crystal, symmetry, case, lab value, theory, remark, result
hexagonal Fe6CaGe6, "P6/mmm, No. 191", "Ru_Fe defect, substituted fraction x = 1/18", -, DFT-PBEsol, doubtful, substitutional energy -0.04 eV
rhombohedral AuMgBa2, "R3m, No. 160", "(11-20) face, thickness t = 19.0 Å", -, r²SCAN+SOC, -, electronic density of states near the Fermi level (within about 0.2 eV) 0.919 states/eV per atom
triclinic OsRuK2O2Cl8, "P-1, No. 2", -, -, DFT (LDA), -, electronic density of states near the Fermi level (within about 0.4 eV) 0.639 states/eV per atom; spin polarization P close to the Fermi level -11.63 %; largest local magnetic moment (spin contribution) 0.652 μB
HfPd6Al, P4/mmm, "Zn substituting for Pd (next to 4 Hf and 8 Pd), 1 in 24", -, DFT-HSE06, doubtful, substitutional energy 0.03 eV
tetragonal Cs2I3BrF2, "I4mm, No. 107", -, -, DFT (LDA), -, conduction-band effective mass 0.32 m0
WTiO4, I41md, "(110) surface, 9.5 Å film", -, DFT-r2SCAN, -, nearest-neighbor distance averaged over all atoms 1.889 Å; film thickness measured between the outermost atomic centers 9.408 Å; closest atom–atom distance 1.821 Å
ZrW4Mo5, P4/mmm, "(110) surface, 4.5 Å film", -, DFT-r2SCAN, -, work function Φ 4.45 eV
stannite-type SnHgCu2Se4, -, "Si_Sn defect, substituted fraction x = 1/5", -, rMS-RPBEl, -, calculated energy gap between occupied and unoccupied states 0.000 eV
triclinic AuCu3Ni2Pt6Co4, "P1, No. 1", -, -, DFT-HSE06, doubtful: it includes the strain energy of another functional's geometry, formation energy referenced to the C2/m phases of Co2Pt3NiCu2 and Co2Pt3NiAu2 -0.497 meV atom⁻¹
orthorhombic ordered Mg0.25Zn0.75O, "Cmmm, No. 65", "Sn_Zn defect (site 2 of 2), substituted fraction x = 1/12", "Mg0.25Zn0.75O (alloy, wurtzite, P63mc): band gap = 3.8 eV (film, 300 K, optical absorption)", DFT-HSE06, -, calculated widest gap in the density of states around EF 1.490 eV; calculated energy gap between occupied and unoccupied states 1.490 eV
Sc6Zn5Sn, Cmmm, "(010) surface, 14.2 Å film", -, DFT-PBEsol, -, calculated band gap Eg 0.00 eV
cubic InCu4Pd, "F-43m, No. 216", "neutral Pd_In defect, supercell size: 24 atoms, reference: pure elements", -, DFT-HSE06, doubtful: it includes the strain energy of another functional's geometry, energy of formation 0.23 eV
trigonal Mo2WZrS8, "P3m1, No. 156", -, -, DFT (LDA), -, electronic density of states near the Fermi level (within about 0.4 eV) 0.145 states/eV per atom
rhombohedral Al2CuTi, "R-3m, No. 166", "(11-20) face, thickness t = 7.1 Å", -, r²SCAN+D3(BJ), -, electronic density of states near the Fermi level (within about 0.2 eV) 0.737 states/eV per atom
HfVGa, P4/nmm, "(100) surface, 5.5 Å film", -, PET-MAD-S 1.6 (machine-learned potential), -, surface energy σ 2.48 J m-2
GeSiCSn, Pmc21, "Ga substituting for Si, 1 in 8", -, DFT-PBEsol, -, substitutional energy 0.46 eV